Within PET-MAD-S 1.6 (machine-learned potential), InB4P2As3 (space group Imm2) is found to have a Debye temperature ΘD from the average sound velocity of 572.8 K.
TiSn3S8 (space group R-3m) (-1% biaxial strain in the (11-20) plane) was studied in r²SCAN, where its lattice parameter a equals 7.327 Å, its c lattice constant equals 17.31 Å, its crystallographic density Dx equals 4.056 g cm⁻³, its average distance from each atom to its closest neighbor equals 2.503 Å, its minimum first-shell coordination distance d_min of Ti equals 2.459 Å and its maximum distance from Ti to its first-shell neighbors equals 2.465 Å.
ordered HgGeP0.5As1.5 (space group C2) (C2 order with 42% unlike pairs) was studied in GGA-PBEsol, where its enthalpy of formation equals 0.04 eV/atom.
CsICl6 (space group R-3) was studied in HSE, where its strong optical absorption onset E_onset at 10 μm⁻¹ equals 3.337 eV, its R(589 nm) equals 13.35 %, its refractive index at a wavelength of 589 nm equals 2.151, its 589 nm extinction coefficient equals 0.000, its refractive index at a wavelength of 193 nm equals 0.289 and its 193 nm extinction coefficient equals 1.709.
Within vdW-DF3-opt2, HfTiFe3As2 (space group R3m) is found to have a volume of 13.4 A^3/atom.
Ti4W5 (space group I4/mmm) was studied in HISS, where its calculated Eg equals 0.00 eV.
Within r²SCAN, Y2OsPt3Si4 (space group P-4m2) (-1.2% biaxial strain in the (001) plane) is found to have an average DOS within approximately ±0.2 eV of the Fermi level of 0.295 states/eV per atom, an elastic strain energy of 4.204 meV atom⁻¹ and a mean in-plane stress (negative in compression) of -3.290 GPa.
Ag2CdSnSe2Te2 (space group C2) was studied in PET-OMat-S (machine-learned potential), where its volume equals 31.9 A^3/atom.
Within GW (G0W0 from r2SCAN), AuCl3 (space group P21/c) (+1.5% shear strain between [001] and [010]) is found to have a calculated Eg of 3.15 eV.
Hf4Pt4TlInSb2 (space group I-4) was studied in OFR2, where its mh* (harmonic average over directions) equals 0.406 m_e.
Within AM05, CoNi2Al8 (space group P-1) (on the lattice of CoNi2Sn8) is found to have an average DOS within approximately ±0.4 eV of the Fermi level of 0.623 states/eV per atom.
Within HSE, Rb2GeBr2I2 (space group I4/mmm) is found to have a calculated lowest direct bandgap of 1.754 eV and a mh* (harmonic average over directions) of 0.199 m_e.
Within GGA-PBEsol, Y3InN (space group Pm-3m) is found to have a lowest Γ-point phonon frequency excluding acoustic modes (imaginary reported as negative) of 113.2 cm^-1.
Within r²SCAN, BaCdO2 (space group P3121) is found to have a volume of 19.7 A^3/atom. In experiments on BaCdO2 (Pnma), the volume is 16.86 Å³/atom (diffraction).
CuW8 (space group I4/mmm) was studied in MACE-MPA-0 (machine-learned potential), where its isotropic shear modulus μ (Hill approximation) equals 90.53 GPa, its isotropic Young's modulus in the Voigt–Reuss–Hill (VRH) scheme equals 245.6 GPa, its elastic stiffness constant C11 equals 352.9 GPa, its elastic stiffness constant C12 equals 250.7 GPa, its elastic stiffness constant C13 equals 231.7 GPa and its elastic stiffness constant C33 equals 446.4 GPa.
Ir4AgCu (space group Amm2) was studied in SOGGA, where its calculated Eg equals 0.00 eV.
Within rVV10, ZrTeSe (space group P-3m1) is found to have an elastic stiffness constant C33 of 42.51 GPa, an elastic stiffness constant C44 of 12.14 GPa and a Poisson's ratio (Hill) of 0.240.
Within N12, Ba6SnO8 (space group Fm-3m) (remark: doubtful) is found to have a mh* (harmonic average over directions) of 1.172 m_e.
La3Cu2Sn4 (space group C2/m) (+1% biaxial strain in the (100) plane) was studied in HISS, where its calculated Eg equals 0.00 eV.
Zr3NbMg2C2 (space group P3m1) (P3m1 order with 17% unlike pairs) was studied in OFR2, where its average DOS within approximately ±0.4 eV of the Fermi level equals 0.728 states/eV per atom.
wurtzite MnTe (+1% biaxial strain in the (10-10) plane) was studied in GGA-PBEsol (remark: not the ground state), where its magnetic moment equals 2.46 μB/atom.
Within LDA, InBr (space group Cmcm) (remark: without LO-TO splitting) is found to have a maximum zone-center phonon frequency (no LO-TO splitting) of 108 cm^-1.
Within GGA-PBEsol, AgCu2PTe4 (space group Fmm2) is found to have a calculated Eg of 0.00 eV.
LuTi3C3 (space group Cc) was studied in SevenNet-l3i5 (machine-learned potential), where its incompressibility equals 166 GPa.
Within PET-MAD-S 1.6 (machine-learned potential), Cd3HgSSe3 (space group P3m1) is found to have an incompressibility of 50 GPa.
Within GGA-PBEsol, Cr8Ir (space group I4/mmm) (+3% uniaxial strain along [001], other dimensions held) is found to have an average DOS within approximately ±0.2 eV of the Fermi level of 1.081 states/eV per atom, an elastic strain energy of 15.20 meV atom⁻¹ and a longitudinal stress in uniaxial tension (+) or compression (−) of 13.53 GPa.
Within r²SCAN, TaMoN (space group P4/nmm) is found to have a volume of 12.4 A^3/atom. As measured, TaMoN (P4/nmm) has a volume of 12.34 Å³/atom (diffraction).
Within GGA-PBEsol, Na2CaHfTe4 (space group P2/m) (-1% biaxial strain in the (010) plane) is found to have a volume of 29.2 A^3/atom.
Within r²SCAN, Fe2MnPd (space group Fm-3m) (at 5 GPa) is found to have an average DOS within approximately ±0.2 eV of the Fermi level of 0.820 states/eV per atom, a Fermi-surface average of vF of 3.217 10⁵ m/s, a spin polarization ratio near the Fermi energy of -67.16 % and a largest single-site spin moment (m_max) of 3.435 μB.
Sn2ZrSe4Te2 (space group P-3m1) was studied in rev-vdW-DF2, where its volume equals 27.7 A^3/atom.
Ti2Fe2Ir2SnAl (space group P-4m2) (-2% uniaxial strain along [110]) was studied in GGA-PBEsol, where its volume equals 13.7 A^3/atom.
LaAg2Pb2 (space group I4/mmm) was studied in r²SCAN, where its enthalpy of formation equals -0.31 eV/atom.